formula; symmetry; case; method; remark; result; expt.
HgPb2Se2Te; Immm, #71; -; GGA-PBE; -; mean atomic volume 29.9 Å3/atom; -
VAgS3; R3c, #161; -; GGA-PBEsol; -; mean atomic volume 17.8 Å3/atom; -
silver aluminium sulfide; P3m1, #156; +2% strain applied along the [1-100] axis; PBE+D3(BJ); -; mean atomic volume 18.1 Å3/atom; unstrained AgAlS2 (P3m1): volume = 18.14 Å³/atom (diffraction)
ordered ScI1.5Br1.5; R3, #146; -; SevenNet-0+D3(BJ) (machine-learned potential); -; "modulus of rigidity (Hill average) 6.43 GPa; isotropic Young's modulus in the Voigt–Reuss–Hill (VRH) scheme 16.21 GPa; C11 30.92 GPa; C12 8.99 GPa; C13 3.34 GPa; C33 15.89 GPa"; -
ordered BeSe0.25S0.75; P-43m, #215; -; HSE06@PBE; -; computed band gap 3.59 eV; -
ordered Si0.5Sn0.5; P6_3/mmc, #194; -; optB88-vdW; -; mean atomic volume 24.1 Å3/atom; -
Ti2PbSrO6; P4mm, #99; -; SevenNet-l3i5+D3(BJ) (machine-learned potential); doubtful: the cell is unstable against strain in DFT; compression modulus 123 GPa; -
Ni3Co3FeHf; P4mm, #99; -; DFT-LDA; -; net magnetization 0.94 μ_B/atom; -
CdMn; Pm-3m, #221; -; r²SCAN; not the ground state; "density of states within about 0.2 eV of the Fermi energy 0.426 states/eV per atom; average Fermi velocity 8.170 10⁵ m/s; spin polarisation in the vicinity of the Fermi level -40.52 %; highest spin magnetic moment among all atomic sites 4.097 Bohr magnetons"; -
TaCuO3; R-3c, #167; under 4 GPa pressure; GGA-PBE; -; mean atomic volume 11.1 Å3/atom; -
A15 SnTa3; -; -; r²SCAN; -; mean atomic volume 18.5 Å3/atom; volume = 18.36 Å³/atom (diffraction)
ZnHgSSe; R3m, #160; -; GGA-PBE; doubtful: the gap is so narrow that the bands may be inverted; reciprocal of the direction-averaged inverse hole effective mass 0.078 m_0; -
stannous oxide; Cmce, #64; -; rVV10; -; computed band gap 1.35 eV; SnO (P4/nmm): band gap = 0.7 eV (indirect, approximate)
LuBiTa2Se8; Cm; -; GGA-PBE; -; ΔEf -0.67 eV/atom; -
Sn2VMoSe8; P2/m, #10; -; GGA-PBEsol; -; density of states within about 0.4 eV of the Fermi energy 0.580 states/eV per atom; -
InSc2N3; C2/m, #12; -1.5% strain applied along the [001] axis; GGA-PBEsol; -; "d_max from In to its first coordination shell 2.312 Å; strain averaged over the two transverse directions 0.354 %"; -